Computed values

Crystal	Symmetry	Case	Functional	V/N [A^3/atom]	observed
monoclinic PbSn9 intermetallic	C2	at a pressure of 4 GPa	PBE+D3(BJ)	26.5	-
Laves phase KBi2	-	-	PET-OMAD-S (machine-learned potential)	35.1	-
cubic AlLaO3	-	+1% [110] uniaxial strain	MACE-MPA-0+D3(BJ) (machine-learned potential)	10.9	unstrained AlLaO3 (Pm-3m): volume = 11.08 Å³/atom (diffraction)
orthorhombic In4PSb3	Pmm2	-	r2SCAN	32.7	-
wurtzite magnesium telluride	-	(0001) in-plane biaxial strain of -0.75%	optB88-vdW	34.2	unstrained MgTe (P63mc): volume = 33.00 Å³/atom (diffraction)
Cu2H2OS	Pm	-	PBE	11.9	-
cubic lead zirconium iron oxide (Pb2ZrFeO6)	Fm-3m	-	PET-OMat-S (machine-learned potential)	13.5	-
KLaTi2O6	P4/mmm	-	PET-MAD-S 1.6 (machine-learned potential)	11.9	-
cubic Mg2CeLa intermetallic	Fm-3m	(001) in-plane biaxial strain of -1%	PBEsol	28.3	-
CuAu-ordered InGaSb2	-	-2% [110] uniaxial strain	PBEsol	31.4	-
Li4Cl3Br	Cmmm	-3% uniaxial strain along [100]	PET-OMAD-S (machine-learned potential)	16.9	-
rock-salt YAs	Fm-3m	-1.5% uniaxial strain along [001]	CHGNet 0.3.0 (machine-learned potential)	24.6	unstrained YAs (Fm-3m): volume = 24.21 Å³/atom (diffraction)
cubic scandium ruthenium germanide (ScRuGe2)	Fm-3m	-	r²SCAN+SOC	15.8	-
rhombohedral MnFe2CoNi12 intermetallic	R-3m	-	PBEsol	10.6	-
L1₁-ordered PtCu	-	at a pressure of 3 GPa	PET-OMAD-S (machine-learned potential)	13.2	-
hexagonal rhenium	P63/mmc	+2% [0001] uniaxial strain	PBE	15.1	-
AlGaPAs	Pmc21	-	PBEsol	21.5	-
PbSi3C2Ge2	P3m1	at 6 GPa	rev-vdW-DF2	15.6	-
monoclinic TaW3Ag intermetallic	Cm	at a pressure of 2.5 GPa	SevenNet-l3i5 (machine-learned potential)	16.7	-
trigonal indium aluminum phosphide (InAl2P3)	P3m1	-1% [1-100] uniaxial strain	GFN1-xTB (tight binding)	23.0	-
rhombohedral In5P4As	R3m	-	r2SCAN	26.3	-
tetragonal Na4Cl3Br	I4/mmm	-	MACE-MPA-0+D3(BJ) (machine-learned potential)	22.8	-
stishovite (silica)	P42/mnm	-	PBE	8.0	volume = 7.76 Å³/atom (diffraction)
hexagonal CsCa4AsO3	P-6m2	-	PBE	25.9	-
tetragonal Ni2Al5 intermetallic	I4/mmm	+2.4% [110] uniaxial strain	PBE	14.2	-
cubic molybdenum	Im-3m	-	r2SCAN	15.6	volume = 15.57 Å³/atom (diffraction)
hexagonal scandium titanium indium carbide (ScTiInC)	P-6m2	-	PBEsol	16.2	-
orthorhombic hafnium zirconium titanium nitride (HfZrTiN3)	Imm2	-1.5% [100] uniaxial strain	PBEsol	10.8	-
cubic Laves phase ZrZn2	-	-	PBE	16.9	volume = 16.86 Å³/atom (diffraction)
rhombohedral AuIn2 intermetallic	R3m	+0.75% [0001] uniaxial strain	PBE	25.2	unstrained AuIn2 (Fm-3m): volume = 22.91 Å³/atom (diffraction)
trigonal In2Ga2SSe3	P3m1	-2% [11-20] uniaxial strain	PBEsol+D3	25.5	-
rhombohedral indium gallium aluminum oxide (InGaAl2O6)	R3	-	PBE	10.1	-